First-principles data

formula, space group, system, theory, remark, mean atomic volume [Å3/atom], experiment
Cd2SnSiAs4, Ama2, -, PBEsol, -, 26, -
tetragonal InRuNi2C, "P4/mmm, no. 123", -, AM05, -, 12, -
Zr8Mo, I4/mmm, -, PBEsol, -, 21, -
ZrTa2C3, I4/mmm, +1.2% uniaxial strain along [100], SevenNet-0 (machine-learned potential), -, 12, -
hexagonal LaAuPb, "P63mc, no. 186", -, SevenNet-l3i5 (machine-learned potential), -, 28, -
orthorhombic PdPtNi4B2, "Amm2, no. 38", -, PET-OMat-S (machine-learned potential), -, 11, -
Ni4VSi3, Cmm2, -, OFR2, -, 11, -
tetragonal Lu2Co2O3Se2, "I4/mmm, no. 139", -, r2SCAN, not the ground state; doubtful, 15, -
Mg2CuScSe4, I-4, at 6 GPa, PET-OMAD-S (machine-learned potential), -, 23, -
rhombohedral CdSnO3, "R-3c, no. 167", -2% biaxial strain in the (0001) plane, r2SCAN, -, 12, -
hexagonal OsO2F4, "P61, no. 169", +1% biaxial strain in the (0001) plane, HSE06+D3(BJ), -, 15, -
tetragonal Hf5Zn4Al, "P4/mmm, no. 123", -, r²SCAN+SOC, -, 18, -
rhombohedral ordered Cd0.75Hg0.25S, "R3m, no. 160", +3% biaxial strain in the (11-20) plane, Stillinger-Weber (force field), -, 26, -
rhombohedral Pb4SrTe5, "R-3m, no. 166", -, r2SCAN, -, 36, -
triclinic C26H10F2N4S2, "P-1, no. 2", at 1 GPa, HSE06+D3, -, 11, "C26H10F2N4S2 (P-1) at ambient pressure: volume = 11.63 Å³/atom (298 K, diffraction)"
hexagonal Y5Ge3, "P63/mcm, no. 193", at 1.5 GPa, PBEsol, -, 24, -